Simulation summary

Within PBE, L12 PtFe3(111) (Pm-3m, cubic) (8.6 Å film) is found to have a work function of 4.81 eV.

SnGeS4 (P2/m) was studied in optB88-vdW, where its atomic volume equals 21.8 Å3/atom.

Na3AsS4(001) (P-42_1c, tetragonal) (14.4 Å film) was studied in PBE, where its γ_surf equals 0.24 J/m².

A neutral bismuth-site vacancy in BiSc2O4Cl (P4/mmm, tetragonal) (32-atom cell) was studied in PBEsol, where its average outward displacement of the defect's nearest neighbors equals 0.211 Å and its largest host-atom relaxation distance equals 0.211 Å.

Within PBEsol, the (11-20) surface of InGaAlAs3 (P3m1) (8.2 Å film) is found to have an electron affinity (EA) of 4.07 eV.

Within LDA, TaN (P-6m2, hexagonal) is found to have a formation energy per atom of -1.57 eV/atom. In experiments on TaN (phase not stated), the formation enthalpy is -58.2 kcal/mol (298 K).

A neutral aluminum-on-indium antisite (site 2 of 3) in ordered In1.5Al0.5O3 (R3, rhombohedral) (40-atom cell, from the pure elements) was studied in LDA (remark: doubtful: it includes the strain energy of another functional's geometry), where its ΔEf equals -2.73 eV.

zinc-blende GaP(110) (F-43m, cubic) (9.7 Å film) was studied in PBEsol, where its γ_surf equals 0.87 J/m². In the lab, it shows a surface energy of 1.9 J/m² (zinc-blende, (110) face).

AlGaInSb3 (P3m1, trigonal) was studied in PBEsol, where its length of lattice vector a equals 4.434 Å and its c equals 10.86 Å.

Within PBE, SnZnO3(100) (C2/m, monoclinic) (6.3 Å film) is found to have a γ_surf of 0.55 J/m².

Within r²SCAN, VTaO5(010) (P2_1/m, monoclinic) (7.4 Å film) is found to have an E_vac − E_VBM of 6.93 eV.

A neutral silicon-site vacancy in ScLuSi2O7 (C2, monoclinic) (33-atom cell, from the pure elements) was studied in r2SCAN+rVV10 (remark: doubtful: it includes the strain energy of another functional's geometry), where its ΔEf equals 15.95 eV.

A two-dimensional (2D) nanosheet of 3R-NbS2 (1 layer) was studied in PET-OMat-S (machine-learned potential) (remark: doubtful: it includes the strain energy of another functional's geometry), where its formation energy per atom equals -1.02 eV/atom.

InBi2SbTe6 (Pm, monoclinic) was studied in PBE+D3(BJ) (remark: doubtful: the gap is so narrow that the bands may be crossed or inverted), where its theoretical direct gap Eg,dir equals 0.584 eV.

A two-dimensional (2D) nanosheet of In2SbCl (P-6m2, hexagonal) (3 layers) was studied in rev-vdW-DF2, where its theoretical band gap equals 0.00 eV.

Within PBE0@PBE, a neutral Se vacancy (site 3 of 7) in W4Se7Te (Cm) (24-atom cell) is found to have a theoretical largest energy gap near the Fermi level of 1.637 eV and a theoretical HOMO-LUMO energy gap ΔEHL of 1.637 eV.

Within HSE06, a sheet of BiSbTeSe2 (remark: doubtful) is found to have an E_vac − E_VBM of 6.02 eV.

Within HSE06, Al3As2Sb(100) (I-4m2, tetragonal) (8.3 Å film) is found to have a theoretical direct gap Eg,dir of 1.933 eV.

Within PBE, phosphorus substituting for carbon in TiHfC (R3m, rhombohedral) (under +0.5% of biaxial strain in the (0001) plane, 14.3% P) is found to have a length of lattice vector a of 3.215 Å, a c of 15.21 Å, a ⟨d⟩ from the doped site to its 6 NNs of 2.422 Å and a volumetric strain based on volume per atom of 1.263 %.

Within optB88-vdW, GeSi2(100) (C2/m, monoclinic) (17.5 Å film, hydrogen-capped) is found to have an electron affinity (EA) of 3.88 eV.

S substituting for N (site 2 of 3) in Sc3AlN4 (Pmmm) (under +0.75% of biaxial strain in the (100) plane ({110} on the underlying cubic axes), 1 in 16) was studied in PBEsol, where its length of lattice vector a equals 3.140 Å, its lattice parameter b equals 4.450 Å, its c equals 6.210 Å, its ⟨d⟩ from the doped site to its 6 NNs equals 2.364 Å and its volumetric strain based on volume per atom equals 1.839 %.

Within PBE, MnP-type PtSi is found to have an atomic volume of 15.4 Å3/atom. Measurements on it find a volume of 14.79 Å³/atom (diffraction).

Gold substituting for platinum (6-fold site) in jacutingaite (HgPt2Se3) (12.5% Au) was studied in r²SCAN, where its DOS within ~0.4 eV of EF equals 0.210 states/eV per atom.

A neutral osmium-site vacancy in CsCl-type OsTi (32-atom cell, Os-rich) was studied in TPSS (remark: doubtful: it includes the strain energy of another functional's geometry), where its ΔEf equals 2.83 eV.

Within r²SCAN, Ge3As4 (P-43m, cubic) is found to have a bulk modulus K of 56 GPa.

Within PBE, a neutral silicon-site vacancy (site 1 of 2) in VSiC2 (P3m1, trigonal) (32-atom cell) (remark: doubtful: the average over energy may be far from the value at the Fermi level itself, and can even change the other way) is found to have a DOS within ~0.4 eV of EF of 0.510 states/eV per atom.

Within r²SCAN, a neutral vanadium-site vacancy in NbTa2VC4 (Pmm2, orthorhombic) (32-atom cell) is found to have an average outward displacement of the defect's nearest neighbors of 0.052 Å and a largest host-atom relaxation distance of 0.158 Å.

MnTe(11-20) (P6_3/mmc, hexagonal) (4.0 Å film) was studied in LDA, where its γ_surf equals 0.63 J/m².

Within LDA, a neutral Ni interstitial in CoNi3Si8 (Pm-3m) (24-atom cell, from the pure elements) (remark: doubtful: it includes the strain energy of another functional's geometry) is found to have a ΔEf of 0.67 eV.

LuScO3(001) (C2/m, monoclinic) (5.9 Å film) was studied in PW91 (remark: doubtful: it includes the strain energy of another functional's geometry), where its γ_surf equals 0.89 J/m².

A neutral H interstitial in AlN (F-43m) (54-atom cell) was studied in r²SCAN (remark: doubtful), where its total magnetic moment per cell equals 0.333 μB and its largest single-site spin moment (m_max) equals 0.001 μB.

Al2GaPAs2(11-20) (P3m1, trigonal) (4.0 Å film) was studied in HSE06@PBE, where its theoretical direct gap Eg,dir equals 2.753 eV.